As measured, CaSiN2 (Pbca) has a volume of 12.11 Å³/atom (150 K, diffraction). r²SCAN gives calcium silicon nitride (space group P212121) a mean atomic volume of 11.9 Å³ per atom.
r²SCAN predicts that yttrium bismuthide (space group P-6m2) has a mean atomic volume of 32.7 Å³ per atom.